Simulation summary

1. wurtz-stannite Cu2MgS4Si: HSE06+D3 lattice constant a 7.469 Å, lattice constant b 6.358 Å, lattice constant c 6.120 Å; vs experiment: a = 7.563, b = 6.448, c = 6.179 Å (single crystal, single-crystal X-ray diffraction, on the paper's own axes)